1. K3WAsSe3 (Pnma): r2SCANh volume per atom 32.2 Å3/atom
2. Sr2TiGeO6 (Fm-3m): HSEsol formation energy -2.93 eV per atom
3. BaPd (Cmcm): DFT (PBEsol) total magnetic moment per atom 0.00 μB per atom
4. La2Te3O12 (C2/c): HSE06 hybrid DFT calculated min. direct gap 4.40 eV, bandgap calculated with spin–orbit coupling (SOC) 4.35 eV, D_calc 5.46 g/cm3, decomposition energy ΔEd (compound minus competing phases) 48 meV/atom
5. stibioclaudetite (SbAsO3) (P21/c), (010) surface: r2SCAN+rVV10 ionisation energy I at the semilocal level 5.87 eV, EA (semi-local DFT) 2.10 eV
6. IrPO4 (Cmcm), (111) face: r2SCAN meta-GGA surface energy 1.42 J/m2
7. Zr3W2Si3C (P63/mcm), (10-10) surface: r2SCAN meta-GGA surface energy 2.01 J/m2
8. TiGa2Al2 (C2/m), no spin: r2SCAN meta-GGA formation energy -0.31 eV per atom
9. ScFe2Co4Pt9 (P4/mmm): r2SCAN meta-GGA D_calc 15.75 g/cm3, decomposition energy ΔEd (compound minus competing phases) 53 meV/atom, E_coh per atom 5.62 eV per atom, DOS(EF) 0.66 per eV per atom
10. Lu16Ti15TeO56 (R-3m): HSE06 hybrid DFT calculated bandgap 2.17 eV
11. ZrSi3S8 (P21): r2SCAN+rVV10 total magnetic moment per atom 0.00 μB per atom
12. Rh2InAl (Fm-3m), (210) surface: r2SCAN+rVV10 surface energy 2.03 J/m2
13. Sr2InSb2F (P42/mcm): r2SCAN+rVV10 volume per atom 29.6 Å3/atom
14. HfNiSi (Pnma): r2SCAN meta-GGA formation energy -0.91 eV per atom
15. TiNbMnFe (F-43m): r2SCAN meta-GGA formation energy -0.08 eV per atom
16. FePt3Sb3As3Te2 (P21), neutral vacant Sb site (Va_Sb), Sb-rich: r2SCAN+rVV10 E_form 3.31 eV
17. Y2MnIr2 (Immm): r2SCAN meta-GGA maximum atomic magnetic moment μ_max 3.87 μB, saturation magnetic polarisation Js 0.00 T, absolute spin polarisation at the Fermi level 0.00 %, energy by which FM order is favored over the best competing order -79 meV per magnetic atom
18. Ag3MgAl3S7 (R3): r2SCAN meta-GGA shear modulus 19 GPa, Young's modulus 53 GPa
19. Al5C3N (P63/mmc): r2SCAN meta-GGA total magnetic moment per atom 0.00 μB per atom
20. Cs2MgHg2S4 (Ibam), (010) face: r2SCAN+rVV10 surface energy 0.29 J/m2
21. Ho2ScRu2Si3 (Cmcm): r2SCAN meta-GGA (remark: 4f moments left out) total magnetic moment per atom 0.00 μB per atom
22. Cs8Zr4Ti6Ge6O35Te (P1): r2SCAN meta-GGA total magnetic moment per atom 0.00 μB per atom
23. CaB2O2(OH)4 (C2/c): PBEsol ΔSCF, scaled to measurement estimated lowest 4f→5d absorption energy of Ce³⁺ 3.68 eV
24. ZrTa3N6 (P21/m): r2SCAN meta-GGA bulk modulus B0 295 GPa
25. Y5ZnSn3 (P63/mcm): r2SCAN meta-GGA volume per atom 26.5 Å3/atom
26. Ba16CuAl6NbSb8S40 (P1): HSEsol calculated min. direct gap 1.48 eV, bandgap calculated with spin–orbit coupling (SOC) 1.47 eV, decomposition energy ΔEd (compound minus competing phases) 22 meV/atom
27. Ho2ScHfRe6Os2 (P3m1), (11-20) face: r2SCAN meta-GGA vacuum work function 4.06 eV
28. Li2NbF6 (P-31m): HSE06 hybrid DFT calculated min. direct gap 2.28 eV
29. BaZn2(AsO4)2 (P21/c), neutral vacant O site (Va_O), O-rich: r2SCAN meta-GGA E_form 2.60 eV
30. CsSi (I41/a): r2SCAN+rVV10 calculated bandgap 1.30 eV
31. Sc3Ni5B2 (P4/mbm), (100) face: r2SCAN meta-GGA surface energy 1.88 J/m2
32. AgCu4ZnO8 (I-4m2): r2SCAN meta-GGA D_calc 6.24 g/cm3, decomposition energy ΔEd (compound minus competing phases) 74 meV/atom, E_coh per atom 3.70 eV per atom, DOS(EF) 0.10 per eV per atom